Computed values

Calculations on YCuIn [P-62m] with r2SCAN meta-GGA yield a unit-cell edge length a of 7.427 angstrom, a lattice parameter c of 3.944 angstrom, a ρ_calc of 7.067 g/cm^3, an average distance from each atom to its closest neighbor of 2.834 angstrom and a separation of the closest pair of atoms of 2.725 angstrom. With r2SCAN meta-GGA, we obtain for BaSrZn2Sn2 [P-3m1] a unit-cell edge length a of 4.653 angstrom, a lattice parameter c of 9.566 angstrom, a ρ_calc of 5.492 g/cm^3, an average distance from each atom to its closest neighbor of 2.984 angstrom and a separation of the closest pair of atoms of 2.687 angstrom. Calculations on LaScAl2O6 [Imm2] with DFT (PBEsol) yield a unit-cell edge length a of 5.291 angstrom, a unit cell dimension b of 7.399 angstrom, a lattice parameter c of 5.216 angstrom, a ρ_calc of 5.429 g/cm^3, an average distance from each atom to its closest neighbor of 1.958 angstrom and a separation of the closest pair of atoms of 1.873 angstrom. Calculations on a P dopant on an O site (next to 2 Pt and 1 Ti) in TiPtO4 [I41md] (1 of 24 replaced) with r2SCAN meta-GGA yield a unit-cell edge length a of 6.561 angstrom, a lattice parameter c of 6.153 angstrom, a mean distance between the dopant and its 3 nearest neighbours of 2.232 angstrom and a relative change in mean atomic volume of 3.099 %. With r2SCAN meta-GGA, we obtain for Cs substituting for Ba (11-fold site) in orthorhombic BaSi2 [Pnma] (6.25% Cs) a unit-cell edge length a of 9.027 angstrom, a unit cell dimension b of 6.794 angstrom, a lattice parameter c of 11.64 angstrom, a mean distance between the dopant and its 11 nearest neighbours of 3.671 angstrom and a relative change in mean atomic volume of 0.897 %. With r2SCAN meta-GGA, we obtain for In6NP5 [Pmm2] a unit-cell edge length a of 4.064 angstrom, a unit cell dimension b of 12.29 angstrom and a lattice parameter c of 5.713 angstrom. Calculations on Sb substituting for S in RbEuS2 [R-3m] (1 in 14) with DFT (PBEsol) yield a unit-cell edge length a of 4.294 angstrom, a lattice parameter c of 22.39 angstrom, a mean distance between the dopant and its 3 nearest neighbours of 2.517 angstrom and a relative change in mean atomic volume of 7.375 %. With r2SCAN meta-GGA, we obtain for Al substituting for Ga (site 2 of 5) in Y2PdGa7 [P-4m2] (1 in 28) a unit-cell edge length a of 4.172 angstrom, a lattice parameter c of 10.67 angstrom, a mean distance between the dopant and its 4 nearest neighbours of 2.573 angstrom and a relative change in mean atomic volume of -0.112 %. With r2SCAN meta-GGA, we obtain for a S dopant on an I site in Ca2BiI [R-3m] (1 of 7 replaced) a unit-cell edge length a of 4.612 angstrom, a lattice parameter c of 22.49 angstrom, a mean distance between the dopant and its 6 nearest neighbours of 3.084 angstrom and a relative change in mean atomic volume of -4.229 %. Calculations on Ba substituting for Sr in Sr2Pt4AlSi3 [C222] (1 in 6) with DFT (PBEsol) yield a unit-cell edge length a of 6.040 angstrom, a unit cell dimension b of 6.038 angstrom, a lattice parameter c of 10.10 angstrom, a mean distance between the dopant and its 16 nearest neighbours of 3.309 angstrom and a relative change in mean atomic volume of 1.019 %. Calculations on a Bi dopant on a vanadium site in V2AlC MAX phase [P63/mmc] (1 of 16 replaced) with r2SCAN meta-GGA yield a unit-cell edge length a of 2.910 angstrom, a lattice parameter c of 13.54 angstrom, a mean distance between the dopant and its 3 nearest neighbours of 2.552 angstrom and a relative change in mean atomic volume of 5.123 %. Calculations on a S dopant on a Cl site (site 4 of 4) in KMo2O2Cl7 [C2/c] (1 of 14 replaced) with HSE06 hybrid DFT yield a unit-cell edge length a of 11.28 angstrom, a unit cell dimension b of 11.90 angstrom, a lattice parameter c of 10.82 angstrom, a mean shortest interatomic distance from the doping site of 2.101 angstrom and a relative change in mean atomic volume of 0.673 %. Calculations on SnGe7Se7Te [Pm] with rVV10 yield a unit-cell edge length a of 9.008 angstrom, a unit cell dimension b of 4.037 angstrom and a lattice parameter c of 11.56 angstrom. Calculations on Sb substituting for Ni in Ni2B [I4/mcm] (1 in 16) with r2SCAN meta-GGA yield a unit-cell edge length a of 5.014 angstrom, a lattice parameter c of 4.286 angstrom, a mean distance between the dopant and its 15 nearest neighbours of 2.559 angstrom and a relative change in mean atomic volume of 5.303 %. With r2SCAN meta-GGA, we obtain for an As dopant on a Sb site in Zr6IrSb2 [P-62m] (x_As = 16.7%) a unit-cell edge length a of 7.828 angstrom, a lattice parameter c of 3.657 angstrom, a mean distance between the dopant and its 9 nearest neighbours of 2.927 angstrom and a relative change in mean atomic volume of -1.413 %. With DFT (PBEsol), we obtain for FeCo2Ge [Fm-3m] a unit-cell edge length a of 5.646 angstrom, a ρ_calc of 9.091 g/cm^3, an average distance from each atom to its closest neighbor of 2.445 angstrom and a mean nearest-neighbour (NN) distance of germanium for a coordination number of 8 of 2.445 angstrom. Experiment gives it a = 5.743 Å. With r2SCAN meta-GGA, we obtain for Sc2RuAl3 [P63/mmc] a unit-cell edge length a of 5.276 angstrom, a lattice parameter c of 8.537 angstrom, a ρ_calc of 4.389 g/cm^3, an average distance from each atom to its closest neighbor of 2.748 angstrom and a separation of the closest pair of atoms of 2.607 angstrom. With r²SCAN+D3(BJ), we obtain for a P dopant on a S site (site 1 of 4) in W3SnS4Se4 [Pm] (1 of 8 replaced) a unit-cell edge length a of 5.985 angstrom, a unit cell dimension b of 3.325 angstrom, a lattice parameter c of 12.46 angstrom, a mean distance between the dopant and its 3 nearest neighbours of 2.415 angstrom and a relative change in mean atomic volume of -0.229 %. Calculations on HfTiGe2O8 [Imm2] with HSE06 hybrid DFT yield a unit-cell edge length a of 6.383 angstrom, a unit cell dimension b of 6.485 angstrom, a lattice parameter c of 6.000 angstrom, a ρ_calc of 6.681 g/cm^3, an average distance from each atom to its closest neighbor of 1.899 angstrom and a mean nearest-neighbour (NN) distance of germanium for a coordination number of 6 of 1.913 angstrom. With r2SCAN meta-GGA, we obtain for Ga2AlBP4 [P3m1] a unit-cell edge length a of 3.693 angstrom and a lattice parameter c of 12.33 angstrom. With DFT (PBEsol), we obtain for BaAu3Ge [P4/nmm] a unit-cell edge length a of 6.376 angstrom and a lattice parameter c of 5.555 angstrom. With HSE06 hybrid DFT, we obtain for a Br dopant on a F site (2-fold site) in NaAgTl2F6 [R3] (1 of 18 replaced) a unit-cell edge length a of 6.331 angstrom, a lattice parameter c of 16.23 angstrom, a mean distance between the dopant and its 2 nearest neighbours of 2.683 angstrom and a relative change in mean atomic volume of 4.361 %. Calculations on BaIr2In9 [P6/mmm] with r2SCAN meta-GGA yield a unit-cell edge length a of 8.919 angstrom and a lattice parameter c of 4.327 angstrom. As measured, BaIr2In9 (P6/mmm) has a = 8.855, c = 4.27 Å (293 K, diffraction). With r2SCAN meta-GGA, we obtain for P substituting for Te in AgInTe2 [I-42d] (1 in 16) a unit-cell edge length a of 6.481 angstrom, a lattice parameter c of 12.70 angstrom, a mean distance between the dopant and its 4 nearest neighbours of 2.477 angstrom and a relative change in mean atomic volume of -2.405 %. Calculations on a Hf dopant on a Nb site (next to 13 Nb and 1 Pd) in Nb2Pd [P4/nmm] (1 of 16 replaced) with r2SCAN meta-GGA yield a unit-cell edge length a of 3.315 angstrom, a lattice parameter c of 9.357 angstrom, a mean distance between the dopant and its 14 nearest neighbours of 3.056 angstrom and a relative change in mean atomic volume of 0.794 %. Calculations on Ta4CuGa [I422] with r2SCAN meta-GGA yield a unit-cell edge length a of 6.253 angstrom and a lattice parameter c of 5.013 angstrom. Calculations on Zn5Te2SSe2 [P1] with r2SCAN meta-GGA yield a unit-cell edge length a of 5.786 angstrom, a unit cell dimension b of 7.086 angstrom and a lattice parameter c of 7.086 angstrom. Calculations on HfMn4Ga [F-43m] with r2SCAN meta-GGA (remark: doubtful: the cells may be in different spin or electronic states, so their differences needn't come from the stated change) yield a unit-cell edge length a of 6.798 angstrom. With r2SCAN meta-GGA, we obtain for Ti3Ru2Au [P4/mmm] a unit-cell edge length a of 3.058 angstrom and a lattice parameter c of 9.853 angstrom. Calculations on Na substituting for Sr (14-fold site) in Sr5Bi2O2 [P4/mmm] (1 in 20) with r2SCAN meta-GGA yield a unit-cell edge length a of 5.084 angstrom, a lattice parameter c of 9.977 angstrom, a mean distance between the dopant and its 2 nearest neighbours of 2.364 angstrom and a relative change in mean atomic volume of -1.083 %. Calculations on a Si dopant on an Al site in ScIn2AlN4 [R3m] (1 of 4 replaced) with r2SCAN meta-GGA yield a unit-cell edge length a of 3.157 angstrom, a lattice parameter c of 31.18 angstrom, a mean distance between the dopant and its 6 nearest neighbours of 2.051 angstrom and a relative change in mean atomic volume of -0.064 %. Calculations on a La dopant on a Ba site in BaCu [R-3m] (1 of 14 replaced) with r2SCAN meta-GGA yield a unit-cell edge length a of 4.435 angstrom, a lattice parameter c of 24.85 angstrom, a mean distance between the dopant and its 6 nearest neighbours of 3.025 angstrom and a relative change in mean atomic volume of -1.604 %.